Calculated properties

scandium magnesium zinc oxide (Sc6MgZnO2) [No. 225] / DFT-r2SCAN / cell volume per atom 17 Å³/atom
CsAsCl6 [No. 216] / MS-B86bl / cell volume per atom 43 Å³/atom
Al2TeS4 [No. 12] / DFT (LDA) / cell volume per atom 22 Å³/atom
Cs2HfBr5I [No. 107] / DFT-r2SCAN / cell volume per atom 38 Å³/atom
PbSi3C2Ge2 [P-4m2] / DFT-PBEsol / cell volume per atom 17 Å³/atom
cerium iridium cobalt silicide (CeIrCoSi2) [No. 119] / MACE-MPA-0 (machine-learned potential) / cell volume per atom 16 Å³/atom
ordered Ta0.5Nb0.5Se4 [No. 89] / PET-OMat-S (machine-learned potential) / cell volume per atom 23 Å³/atom
C28H24N2O4S4 [No. 2], at 1.5 GPa / rVV10 (remark: doubtful: the cell isn't fully relaxed) / cell volume per atom 9 Å³/atom [experiment: C28H24N2O4S4 (P-1) at ambient pressure: volume = 10.78 Å³/atom (296 K, diffraction)]
CaAgBr4 [I4/mcm] / DFT-PBEsol / cell volume per atom 28 Å³/atom
intermetallic Hf4MoIr3 [No. 139] / DFT-HSE06 / cell volume per atom 17 Å³/atom
molybdenum gallium carbide (Mo2GaC) [No. 166] / HSE12s / cell volume per atom 13 Å³/atom
lutetium iron germanide (LuFeGe2) [No. 63], (001) in-plane biaxial strain of -3% / DFT-r2SCAN / cell volume per atom 17 Å³/atom